DFT results

VPtAl (F-43m) by DFT-HSE06 → theoretical band gap 0.83 eV
MgBe2H6 (Cm) by r2SCANh → theoretical band gap 4.50 eV
Ra2ZnAs2 (Ibam) by DFT-HSE06 → theoretical band gap 1.24 eV
CaSi2CN2 (Cc) by DFT-HSE06 → theoretical band gap 3.62 eV
Ba3WO6 (Fm-3m) by DD-r2SCANH with spin-orbit coupling → theoretical band gap 5.02 eV
LuCu3Se3 (R-3) by DFT-HSE06 → theoretical band gap 1.98 eV
ThGeF8 (Cm) by r2SCAN+rVV10 → theoretical band gap 6.23 eV
Ba4Mn3N6 (Pbcn) by DFT-r2SCAN → theoretical band gap 0.66 eV
CsLiSiF6 (P3m1) by r2SCAN0 → theoretical band gap 10.89 eV
KNaS (Pnma) by DFT-HSE06 → theoretical band gap 3.61 eV
Rb3Sb7 (R-3) by DFT-HSE06 → theoretical band gap 1.24 eV
CoPS (Pca2_1) by DD-r2SCANH → theoretical band gap 1.79 eV; vs expt.: CoPS (pyrite-type derivative, tetragonal): band gap 0.4 eV (298 K)
Lu3Cd (P6_3/mmc) by DFT-r2SCAN → theoretical band gap 0.00 eV
Lu3Hf4Nb3O20 (P-1) by r2SCANh → theoretical band gap 4.96 eV
Bi2IBr (C2/m) by DFT-HSE06 → theoretical band gap 1.07 eV; vs expt.: BiBr0.5I0.5 (alloy, C2/m): band gap 0.1 eV (77 K, laser ARPES on cleaved)
kesterite-type Cu2ZnGeSe4 by HSEsol → theoretical band gap 1.17 eV; vs expt.: band gap 1.38 eV (powder, diffuse reflectance)
LiBaAs (P-6m2) by DFT-HSE06 → theoretical band gap 1.22 eV
AgS (C2/m) by DFT-HSE06 → theoretical band gap 1.35 eV
Cs2HgO2 (I4/mmm) by DFT-r2SCAN → theoretical band gap 2.60 eV
BaZnSn (P6_3/mmc) by DFT-r2SCAN → theoretical band gap 0.00 eV
TlLuYF7 (Cmcm) by DFT-r2SCAN → theoretical band gap 5.76 eV
Ag3CrO4Cl (P4/nmm) by DFT-HSE06 → theoretical band gap 2.16 eV
KTaO3 (R-3) by DFT-HSE06 → theoretical band gap 6.23 eV; vs expt.: KTaO3 (perovskite, Pm-3m): band gap 3.5 eV
cubic K2SiF6 (Fm-3m) by GW (G0W0@r2SCAN) → theoretical band gap 12.97 eV; vs expt.: optical gap 9.6 eV (powder, 7.3 K, exciton peak in synchrotron VUV luminescence excitation spectrum)
K4Ca2As2Te (I4/mmm) by DFT-HSE06 → theoretical band gap 2.04 eV
BiSb (Cmc2_1) by DFT-HSE06 → theoretical band gap 0.00 eV
RbAu3S2 (P-3m1) by r2SCAN+rVV10 → theoretical band gap 1.85 eV
TlTaB2O6 (Ama2) by DFT-HSE06 → theoretical band gap 5.11 eV
BeInAlS4 (Pnma) by DD-RSH-CAM with spin-orbit coupling → theoretical band gap 3.07 eV
Cs2BiIO6 (Fm-3m) by r2SCAN+rVV10 → theoretical band gap 1.42 eV
BiIrBr (P-3m1) by DFT-HSE06 → theoretical band gap 1.42 eV
LiTi4MoAl4 (P4/m) by DFT-r2SCAN → theoretical band gap 0.00 eV